Mg7NiO8 (space group P4/mmm) by r2SCAN+U -> formation energy from the elements -2.83 eV per atom
CoVO4 (space group Pnma) by r2SCAN+U -> formation energy from the elements -1.82 eV per atom
K2HgAs6O15 (space group P3) by r2SCAN+rVV10 -> D_calc 5.13 g cm⁻³, ΔE vs. competing phases 70 meV atom⁻¹, E_coh per atom 4.02 eV per atom
Pd2Cu (space group P63/mmc) by r²SCAN -> D_calc 10.98 g cm⁻³, ΔE vs. competing phases 28 meV atom⁻¹, E_coh per atom 4.08 eV per atom, Fermi-level density of states 1.05 per eV per atom
TaWGe (11-21) surface (space group P-62m) by r²SCAN (remark: on the WGe side of (11−21), next to W) -> r²SCAN barrier height ΔE‡ for dissociating adsorbed CH4 0.34 eV, r2SCAN TS energy for CH4 dissociation relative to the gas-phase molecule and clean surface -0.01 eV
Ca2AlNbO6 (space group P21/c) by HSE -> calculated VBM–CBM gap 5.18 eV
Rb2Cu3O4 (space group R-3m) by r2SCAN+U+rVV10 (remark: the magnetic order is undecided) -> magnetic moment 0.33 μ_B/atom
BiS2 (space group C2/m) by r2SCAN+rVV10 -> D_calc 6.29 g cm⁻³, ΔE vs. competing phases 10 meV atom⁻¹, E_coh per atom 3.24 eV per atom
Lu2Ir3Al9 (space group Cmcm) by r²SCAN -> V/N 16.2 Å³/atom
Y5GaTe4 (space group C2/c) by r2SCAN+rVV10 -> D_calc 5.96 g cm⁻³, ΔE vs. competing phases 15 meV atom⁻¹, E_coh per atom 4.93 eV per atom, Fermi-level density of states 0.38 per eV per atom
Ni4GeSi7 (space group P-43m) by GGA-PBEsol -> elastic shear modulus 48 GPa, E-modulus 131 GPa
Mn5Co6Si (space group Immm) by the study of a magnetic slab (r2SCAN) -> excess magnetic moment of the highest-moment element at the surface relative to the bulk 0.55 μ_B
LiGaTe2 (space group P3m1) by HSE -> calculated VBM–CBM gap 0.42 eV; vs experiment: LiGaTe2 (chalcopyrite, I-42d): band gap 2.31 eV
Mg2InN (space group Cmcm), neutral In vacancy by r²SCAN -> total magnetic moment change ΔM upon vacancy formation 0.00 μ_B
ScBC (space group P63/mmc), (10-12) surface by r²SCAN -> WF 3.60 eV
Sm2ReBC (space group Pnma) by r²SCAN -> V/N 18.5 Å³/atom
LiY8Cu3P4O8 (space group P63mc) by r²SCAN -> V/N 15.3 Å³/atom
LiBaGa2AlN4 (space group I4/m) by an estimate of Ce³⁺'s light (PBEsol ΔSCF and a learned potential's force constants) -> Ce(III) luminescence Stokes shift (est.) 0.13 eV, estimated FWHM of each of the two Ce³⁺ emission bands at room temperature 150 meV
CuInUS3 (space group Cmcm) by r²SCAN -> formation energy from the elements -1.11 eV per atom
La2Mo2O9 (space group P1), V_O center by the study of a defect in HSE06 (with r2SCAN's lattice and size correction) -> ΔE between deepest V_anion level and nearest band edge (HSE06) 0.80 eV
Ni6Cd2TlSn2 (space group P-3m1) by r²SCAN -> formation energy from the elements -0.06 eV per atom
Pb6BiCuTi16O40 (space group P1) by r2SCANh -> magnetic moment 0.00 μ_B/atom
Mg2TiRu2 (001) surface (space group I4/mmm) by r²SCAN -> WF 3.28 eV
NaHf2RuBi2 (space group P4/mmm) by r²SCAN -> V/N 23.0 Å³/atom
AgAlPo2 (space group I-42d) by r2SCAN+rVV10 -> magnetic moment 0.00 μ_B/atom
Cs2SrF4 (space group I4/mmm) by revTPSS -> formation energy from the elements -3.16 eV per atom
Ca5Ga19Si (space group I4), H_i center by r²SCAN -> net spin moment change of the simulation cell after inserting one hydrogen atom 0.00 μ_B
Ni5Pt3 (001) surface (space group P2/m) by r²SCAN -> surface formation energy 1.65 J m⁻²
Na2ZnSiSe3S (space group Pc) by r2SCAN+rVV10 -> magnetic moment 0.00 μ_B/atom
HgSn13Se26 (space group P-1) by r2SCAN+rVV10 -> elongation of the Wulff shape 1.02, flatness of the equilibrium crystal habit 2.79, fractional area of the dominant set of symmetry-equivalent faces on the Wulff polyhedron 53 %, average surface energy of the equilibrium crystal shape 0.29 J m⁻², formation energy of a 5-nanometer particle -0.348 eV per atom, equilibrium morphology sphericity 0.77
A15 Nb3Ir (321) surface by r²SCAN -> surface formation energy 2.87 J m⁻²
LuGe2 (space group Cmmm) by r²SCAN -> average energy of a set of vacancies 1.37 eV